With r2SCAN meta-GGA, we obtain for AlH3 (space group R-3c) (+2% uniaxial strain along [0001], other dimensions held) a computed direct band gap of 2.907 eV. Experiment gives unstrained AlH3 (R-3c) an optical gap of 3.72 eV (powder, UV-vis diffuse reflectance absorption edge).
With DFT (PBE), we obtain for Zn₂SnSiO₆ (space group R3) ((0001) biaxial strain, ε = -2.4%) an electron band mass of 0.26 m_0.
Calculations on In₂PSb (space group P-4m2) with PET-OMat-S (machine-learned potential) (remark: without LO-TO splitting) yield a highest phonon wavenumber at q = 0 (without LO–TO splitting) of 263 cm^-1.
With rev-vdW-DF2, we obtain for CdSnO₂ (space group P4/nmm) (pressurized to 3 GPa) a mh* (harmonic average over directions) of 0.758 m_0.
Calculations on SnSi2O6 (space group C2) with DFT (PBE) yield an atomic volume of 14.5 A^3/atom.
Calculations on LaTiO₃ (space group P3m1) with DFT (PBEsol) (remark: doubtful) yield a highest spin moment of any atom of 0.614 Bohr magnetons. In the lab, LaTiO3 (orthorhombic, Pnma) shows an ordered moment of 0.46 μB (for Ti).
With DFT (PBEsol), we obtain for β-MoGe₂ (space group I4/mmm) a min. optical phonon freq. at Γ (imag. as negative) of 194.1 cm^-1.
Calculations on Li2Se (space group Fm-3m) with DFT-LDA yield an atomic volume of 16.8 A^3/atom. When it is measured, the volume is 18.05 Å³/atom (diffraction).
Calculations on purple plague (AuAl₂) (space group Fm-3m) (pressurized to 6 GPa) with rSCAN yield a density of electronic states g(E) within roughly 0.2 eV on either side of the Fermi level of 0.282 states/eV per atom and an average vF of 11.40 10⁵ m/s.
Calculations on Ga₃PAs₂ (space group P3m1) (pressurized to 6 GPa) with DFT (PBE) yield an a-axis lattice constant of 3.890 angstrom, a unit-cell edge length c of 19.28 angstrom, a density of 5.126 g/cc, an average nearest-neighbor distance of 2.379 angstrom, a shortest P–X distance (X in the first shell) of 2.338 angstrom and a largest P–ligand distance in the first coordination shell of 2.367 angstrom.
Calculations on BiInO3 (space group Pnma) (+3% biaxial strain in the (001) plane) with DFT (PBE) yield an atomic volume of 14.7 A^3/atom. In the lab, unstrained BiInO3 (Pnma) shows a volume of 13.99 Å³/atom (diffraction).
Calculations on ScGe₂SbTe₅ (space group P3m1) (-0.8% axial strain in the [1-100] direction) with DFT-LDA yield an atomic volume of 27.9 A^3/atom.
Calculations on KAgPdBr₄ (space group Pmmm) with PBE0@PBE yield a computed direct band gap of 3.036 eV.
Calculations on Ti₄Al₂CN (space group P-3m1) ((0001) biaxial strain, ε = -1%) with DFT (PBEsol) yield an a-axis lattice constant of 2.974 angstrom, a unit-cell edge length c of 13.64 angstrom, a density of 4.316 g/cc, an average nearest-neighbor distance of 2.256 angstrom, a shortest C–X distance (X in the first shell) of 2.072 angstrom and a largest C–ligand distance in the first coordination shell of 2.072 angstrom. Measurements on unstrained Ti2AlC0.5N0.5 (alloy, hexagonal, P63/mmc) find a density of 4.2 g/cm³ (polycrystal, experimental density).
Calculations on CoCu2Al (space group P4mm) with DFT (PBEsol) yield a magnetization M of 0.05 μB per atom.
Calculations on NaY₂Zn₈In (space group Pmm2) (-0.8% axial strain in the [001] direction) with CHGNet 0.3.0 (machine-learned potential) yield a ΔE vs. the undeformed cell of 0.114 meV per atom and a tension-positive uniaxial stress of -0.239 GPa.